Compound & Symmetry & System & Functional & Result & observed \\
\hline
perovskite potassium tantalum oxide & - & strained +1.5% in shear between [110] and [001] & DD-RSH-CAM & calculated lowest direct band-gap energy E$_{dir}$ 4.905 eV & unstrained KTaO3 (Pm-3m): smallest direct gap = 4.15 eV (295 K, spectroscopic ellipsometry) \\
alpha-CsReO4 & I41/amd & - & mBJ & calculated lowest direct band-gap energy E$_{dir}$ 4.999 eV & - \\
HfPtS$_{3}$Te & P3m1 & ε_[0001] = +4.5%, uniaxial & HSE12s & calculated lowest direct band-gap energy E$_{dir}$ 1.644 eV; median of the optical transition energies 3.719 eV & - \\
Ga$_{2}$Se$_{2}$Te & I4$_{1}$md & -1.5% biaxial strain parallel to (001) & evGW0@r2SCAN & calculated lowest direct band-gap energy E$_{dir}$ 3.087 eV & - \\
C$_{18}$H$_{10}$Cl$_{2}$O$_{2}$S$_{2}$ & P-1 & ε_[100] = +0.75%, uniaxial & DD-PBE0 & calculated lowest direct band-gap energy E$_{dir}$ 2.951 eV & unstrained C18H10Cl2O2S2 (P-1): optical gap = 2.08 eV (295 K, optical spectroscopy) \\
ordered Ba$_{0.25}$Ca$_{0.75}$S & P4/mmm & - & PBEsol & calculated lowest direct band-gap energy E$_{dir}$ 1.959 eV & - \\
CuNbSe$_{3}$ & C2/m & - & HSE06 & calculated lowest direct band-gap energy E$_{dir}$ 0.600 eV & - \\
scheelite-type yttrium vanadate & - & -1.2% biaxial strain parallel to (100) & OFR2 & calculated lowest direct band-gap energy E$_{dir}$ 2.942 eV & unstrained YVO4 (I41/amd): band gap = 3.7 eV (phosphor host, Eu activated) \\
SnCdSeTe & P6$_{3}$mc & - & r2SCANh & calculated lowest direct band-gap energy E$_{dir}$ 0.971 eV & - \\
C$_{16}$H$_{48}$Ge$_{4}$Ga$_{2}$P$_{2}$ & P-1 & - & PBEsol+D3(BJ) & calculated lowest direct band-gap energy E$_{dir}$ 3.952 eV & - \\
Ga$_{7}$AlTeSe$_{7}$ & P3m1 & - & DD-RSH-CAM & calculated lowest direct band-gap energy E$_{dir}$ 1.772 eV & - \\
PdGa$_{2}$F$_{8}$ & C2/m & pressurized to 1 GPa & r2SCAN+rVV10 & calculated lowest direct band-gap energy E$_{dir}$ 0.746 eV & - \\